With DFT (PBEsol), we obtain for the W-Fe compound W3Fe5 [P4/mmm, no. 123] (remark: without LO-TO splitting) a top optical phonon of 278 cm⁻¹.
Calculations on Li2TlGaTe4 [I-4] (+2% uniaxial strain along [001], other dimensions held) with r2SCAN meta-GGA (remark: without LO-TO splitting) yield a top optical phonon of 317 cm⁻¹.
With r2SCAN meta-GGA, we obtain for the titanium silicide Ti5Si [R32, no. 155] (remark: without LO-TO splitting) a top optical phonon of 391 cm⁻¹.
With PET-OMAD-S (machine-learned potential), we obtain for Pt2Mo-type MoNi2 [Immm, no. 71] (remark: without LO-TO splitting) a top optical phonon of 250 cm⁻¹.
With SOGGA11, we obtain for Ag3PS4 [P-43m] (remark: without LO-TO splitting) a top optical phonon of 437 cm⁻¹.
Calculations on ordered InAs0.8Sb0.2 [R3m, no. 160] (-1.5% uniaxial strain along [11-20]) with DFT (PBEsol) (remark: without LO-TO splitting) yield a top optical phonon of 217 cm⁻¹.
Calculations on the beryllium silver titanium selenide BeAg2TiSe4 [I-42m, no. 121] (on the lattice of BeAg2TiS4) with r2SCAN meta-GGA (remark: without LO-TO splitting) yield a top optical phonon of 544 cm⁻¹.
With r2SCAN+D3(BJ), we obtain for VS2 [P63mc] (remark: not the ground state; doubtful; without LO-TO splitting) a top optical phonon of 458 cm⁻¹. In experiments on VS2 (P-3m1), the highest zone-centre phonon is 390 cm⁻¹ (powder, 5 K, far-infrared absorption in a CsI pellet).
With DFT-LDA, we obtain for Pb4GeSn3 [Amm2] (remark: without LO-TO splitting) a top optical phonon of 197 cm⁻¹.
Calculations on the cesium sodium iridium chloride Cs2NaIrCl6 [Fm-3m, no. 225] (+1.6% uniaxial strain along [110]) with r2SCAN meta-GGA (remark: without LO-TO splitting) yield a top optical phonon of 325 cm⁻¹.
Calculations on RhCu2Al [F-43m] with MACE-MPA-0 (machine-learned potential) (remark: without LO-TO splitting) yield a top optical phonon of 280 cm⁻¹.
With DFT (PBEsol), we obtain for the Sc-Ag-Al-Sn compound ScAgAlSn [Pmmm, no. 47] (remark: without LO-TO splitting) a top optical phonon of 268 cm⁻¹.
With HSE06 hybrid DFT, we obtain for the scandium cobalt iron germanide ScCoFeGe2 [I-4m2, no. 119] (-1.5% biaxial strain in the (001) plane) (remark: without LO-TO splitting) a top optical phonon of 373 cm⁻¹.
Calculations on B3N2P [Imm2, no. 44] (+3.6% biaxial strain in the (100) plane) with DFT (PBEsol) (remark: without LO-TO splitting) yield a top optical phonon of 909 cm⁻¹.
Calculations on the Ru-Rh-Zn-Sn compound RuRhZnSn [F-43m, no. 216] with DFT (PBEsol) (remark: doubtful: differences from other cells or methods may come from unequal k-meshes, smearings or other settings; without LO-TO splitting) yield a top optical phonon of 211 cm⁻¹.
With PET-OMat-S (machine-learned potential), we obtain for IrPt2Pd [P4/mmm] (remark: without LO-TO splitting) a top optical phonon of 189 cm⁻¹.